Ga$_{4}$NP$_{2}$Sb (Pmm2), Te substituting for Sb, site fraction 1/4; r2SCAN meta-GGA; unit cell dimension a 3.806 Å; b-axis lattice constant 3.836 Å; unit-cell edge length c 10.76 Å; mean dopant-site bond length (CN = 4) 2.648 Å; atomic volume change ΔΩ/Ω$_{0}$ 0.603 %
AuCuIn$_{2}$Te$_{4}$ (I-4), Pt substituting for Au, site fraction 1/5; r2SCAN meta-GGA; unit cell dimension a 6.316 Å; unit-cell edge length c 12.65 Å; mean dopant-site bond length (CN = 4) 2.616 Å; atomic volume change ΔΩ/Ω$_{0}$ -0.684 %
In$_{2}$GaTe$_{2}$Se (I4mm); r2SCAN meta-GGA; unit cell dimension a 4.278 Å; unit-cell edge length c 17.77 Å
Li2AgMnCl6 (P1); r2SCAN meta-GGA; unit cell dimension a 6.271 Å; b-axis lattice constant 6.352 Å; unit-cell edge length c 6.808 Å
AgCNS (C2/c); GGA-PBEsol; unit cell dimension a 9.179 Å; b-axis lattice constant 7.819 Å; unit-cell edge length c 7.799 Å; vs experiment: a = 8.774, b = 7.972, c = 8.182 Å (X-ray diffraction, on the paper's own axes)
Ga$_{3}$Al$_{2}$P$_{3}$Sb$_{2}$ (R3m), Ge substituting for Al (next to 4 P), 12.5% Ge doping; r2SCAN meta-GGA; unit cell dimension a 4.073 Å; unit-cell edge length c 49.67 Å; mean dopant-site bond length (CN = 4) 2.476 Å; atomic volume change ΔΩ/Ω$_{0}$ 0.463 %
NaCl-type GaN, Al substituting for Ga, 12.5% Al doping; HSE06 hybrid DFT; unit cell dimension a 4.189 Å; mean dopant-site bond length (CN = 6) 2.067 Å; atomic volume change ΔΩ/Ω$_{0}$ -1.445 %
Ca3ZrPd4 (P4/mmm); r2SCAN meta-GGA; unit cell dimension a 3.433 Å; unit-cell edge length c 14.27 Å